Simulation summary

With GGA-PBEsol, we obtain for Zn2VO4 (C2/m) a frequency of the lowest Γ-point optical mode (negative values denote imaginary frequencies) of 77.66 cm⁻¹.
With r²SCAN, we obtain for K2HfTeO6 (Fm-3m) (+2.4% uniaxial strain along [001]) (remark: without LO-TO splitting) a highest phonon wavenumber at q = 0 (without LO–TO splitting) of 833 cm⁻¹.
With rMS-RPBEl, we obtain for B2 NiMn (Pm-3m) (+4.5% uniaxial strain along [001]) a net magnetic moment μ of 2.33 μ_B/atom.
Calculations on Ag8CuNi (Cmmm) with EAM (force field) yield a V/N of 16.2 A^3/atom.
Calculations on Ge5SSe3Te (R3m) with AM05 yield a calculated minimum direct energy gap of 0.582 eV.
With r2SCAN+SOC, we obtain for Nb3Cu2 (I4/mmm) a calculated bandgap energy of 0.00 eV.
Calculations on Sc3SnO (Pm-3m) with vdW-DF3-opt2 yield a bulk elastic modulus of 107 GPa.
Calculations on LiGaSeS (I212121) with HSE06 yield an E_f of -1.10 eV per atom.
With r2SCAN+D4, we obtain for Ca2As3PN8 (P1) a harmonic mean of the directional hole effective masses of 1.422 m₀.
Calculations on RbBaHgBi (F-43m) with PET-MAD-S 1.6 (machine-learned potential) yield a frequency of the lowest Γ-point optical mode (negative values denote imaginary frequencies) of 31.89 cm⁻¹.
With AM05, we obtain for Ge3Pb11 (R3m) a DOS near E_F (about ±0.4 eV) of 0.303 states/eV per atom.
Calculations on silver aluminum sulfide (P3m1) with r²SCAN yield a unit-cell parameter a of 3.517 Å, a cell length c of 6.853 Å, a mass density of 4.502 g cm⁻³, an avg. NN distance r_NN of 2.412 Å, a shortest Ag nearest-neighbour distance of 2.425 Å and a maximum first-shell bond length around silver of 2.707 Å. When it is measured, a = 3.5, c = 6.84 Å (diffraction). When AgAlS2 (chalcopyrite, I-42d) is measured, the density is 3.94 g/cm³.
With r2SCAN+D3(BJ)-ATM, we obtain for TiIrCu (Cmcm) (in the ZrIrCu lattice) a DOS near E_F (about ±0.2 eV) of 0.736 states/eV per atom.
Calculations on PbCdSe2 (R3m) with HSE06 yield a calculated minimum direct energy gap of 1.848 eV.
With r²SCAN, we obtain for V2CuC (R-3m) (on the lattice of V2RhC) a DOS near E_F (about ±0.2 eV) of 0.737 states/eV per atom, a ⟨v_F⟩ of 2.907 10⁵ m/s, a direction-averaged Drude plasma frequency of 4.147 eV, a free-carrier plasma energy in the ab plane of 4.150 eV, a Drude plasma energy ħω_p along the c axis of 4.139 eV and a directionally averaged resistivity–mean free path product of 9.679 10⁻¹⁶ Ω m².
Calculations on CrB-type YGe (Cmcm) (+1.6% biaxial strain in the (001) plane, other dimensions held) with PET-OMAD-S (machine-learned potential) yield a frequency of the lowest Γ-point optical mode (negative values denote imaginary frequencies) of 100.5 cm⁻¹.